DFT results

Cs2 Hg3 Se4 (C2/m), $\mathrm{Au_{Hg}}$ (next to 4 Se), 1 out of 12 by hybrid DFT (HSE06) → computed largest E$_g$ near the Fermi energy 1.168 eV, computed energy gap between occupied and unoccupied states 0.753 eV, total spin moment per cell 1 μ_B, largest single-site spin moment (m$_{max}$) 0.226 μ_B; vs measured: undoped Cs2 Hg3 Se4 (Ibam): optical gap = 2.1 eV (at an unstated temperature)
Ir1 Pd1 V14 (Pm$\bar{3}$m) by hybrid DFT (HSE06) (remark: doubtful: the average over energy may be far from the value at the Fermi level itself, and can even change the other way) → DOS near E$_F$ (about ±0.4 eV) 0.855 states/eV per atom
At2 Bi3 Li1 O4 (Amm2) by DFT (PBEsol) → polycrystalline transverse sound velocity 1.673 km s⁻¹, θ$_D$ from the mean sound velocity 200.2 K
Ba2Ni3PdP8 (P-4m2) by PET-OMat-S (machine-learned potential) → formation energy from the elements -0.66 eV/atom
LaScAu4In2 (R-3m), Ag substituting for Au (14-fold site), 1 in 16 by HISS → DOS near E$_F$ (about ±0.4 eV) 0.354 states/eV per atom
monoclinic HfO$_2$, $\mathrm{Rh_{Hf}}$, 1 out of 8 by r2SCAN+rVV10 → total spin moment per cell 1 μ_B, largest single-site spin moment (m$_{max}$) 0.502 μ_B
Cl6 Mg2 Mn1, $\mathrm{S_{Cl}}$ (next to 1 Mg and 2 Mn) in a sheet, 1 out of 18 by vdW-DF-cx → total spin moment per cell 14 μ_B, largest single-site spin moment (m$_{max}$) 4.485 μ_B
Co8 Fe1 Ni3 (P$\bar{3}$1m), $\mathrm{Ni_{Co}}^{×}$ (next to 8 Co, 1 Fe and 3 Ni), 36-atom cell, μ$_i$ = μ$_i$(pure element) by PET-OMat-S (machine-learned potential) → energy of formation -0.04 eV